Simulation summary

* GaIr2Ta2As in I-42d, no. 122: r2SCAN atomic volume 18 Å3/atom
* ZrBr3 in P63/mcm: r2SCAN+rVV10 atomic volume 31 Å3/atom
* Na2HfGeO5 in P212121: r2SCAN+rVV10 atomic volume 13 Å3/atom
* Mg2Lu in P4/nmm, no. 129: r2SCAN atomic volume 25 Å3/atom
* TlCdHgNbZr4B8 in P3m1, no. 156: r2SCAN atomic volume 13 Å3/atom
* GdBi16InAs6Te18 in P1: r2SCAN+rVV10 atomic volume 33 Å3/atom
* K2La2Ti3O10 in I4/mmm: r2SCAN atomic volume 13 Å3/atom
* GaZrSc2 in P-3m1, no. 164: r2SCAN atomic volume 21 Å3/atom
* RbSbO2 in P3121: r2SCAN atomic volume 20 Å3/atom
* Sn3TlHf35GeC28Sb10 in R3, no. 146: r2SCAN atomic volume 18 Å3/atom
* LaCa5Ge3 in Imm2, no. 44: r2SCAN atomic volume 31 Å3/atom
* VP2O7 in Fdd2: r2SCAN atomic volume 13 Å3/atom; vs expt.: VP2O7 (P21): volume 12.38 Å³/atom (diffraction)
* V3Sr5O13 in P-6, no. 174: HSEsol atomic volume 15 Å3/atom
* SbAsTe3 in P3c1, no spin: r2SCAN+rVV10 atomic volume 32 Å3/atom
* Y3B12Se2 in I4/mmm, no. 139: r2SCAN atomic volume 13 Å3/atom
* Ti2O in P42/mnm: r2SCAN atomic volume 12 Å3/atom